Computed values

Compound  Space group  System  experiment  Functional  Remark  Result
h-MgO  P63/mmc  started as wurtzite  MgO (Fm-3m): volume 9.34 Å³/atom (diffraction)  DFT-PBEsol  -  volume 11.1 Å³/atom
titanium cobalt nickel silicide (TiCoNiSi₆)  P3m1  +2% uniaxial strain along [11-20], other dimensions held  -  PET-OMat-S (machine-learned potential)  -  strain energy 3.655 meV atom⁻¹; uniaxial normal stress (compression negative) 4.083 GPa
Al₃Ga₂N₃Sb₂  R3m  -  -  DFT (LDA)  -  volume 16.2 Å³/atom
TiTe2  -  sheet  -  DFT-r2SCAN  doubtful  work function Φ 4.99 eV
indium aluminum oxide (InAlO₃)  R32  +0.75% uniaxial strain along [1-100]  -  HSE06@PBE  -  calculated electronic band gap 4.12 eV
lithium manganese rhodium fluoride (LiMnRhF₆)  P4₂nm  -  -  PBE+U  -  a-axis length 4.818 Å; unit-cell parameter c 9.570 Å
MgZnSSe  P3m1  -1.5% biaxial strain in the (0001) plane  -  TASK  -  hole conductivity effective mass (directional harmonic mean) 0.711 m_0
PbBiFeTiO6  Imm2  +3% biaxial strain in the (001) plane, other dimensions held  -  DFT-PBEsol  -  largest atomic spin magnetic moment 3.873 μ_B; strain energy 17.85 meV atom⁻¹; mean in-plane stress σ∥ (positive = tensile) 7.113 GPa